Simulation summary

Compound, Space group, Theory, V_RPA [Å^3/atom], expt.
NaSbTeO6, P-31c, the RPA on the volume (on PBEsol's orbitals), 13.37, -
monoclinic Na6Ca3U2O12, C2, the RPA on the volume (on PBEsol's orbitals), 14.23, -
Ca3Ga(BO3)3, R-3, the RPA on the volume (on r2SCAN's orbitals), 10.49, -
tetragonal Na2La2Ti3O10, I4/mmm, the RPA on the volume (on PBEsol's orbitals), 12.39, volume 12.36 Å³/atom (diffraction)
Ag5Te4, I4/m, the RPA on the volume (on r2SCAN's orbitals), 23.54, -
tetragonal AgCuI2, I-42d, the RPA on the volume (on r2SCAN's orbitals), 30.91, -
tetragonal Cd2SiTe4, I-42m, the RPA on the volume (on r2SCAN's orbitals), 33.87, -
monoclinic NaInO, C2/m, the RPA on the volume (on PBEsol's orbitals), 17.67, -
tetragonal BaInAlTe4, P4/nbm, the RPA on the volume (on r2SCAN's orbitals), 36.79, -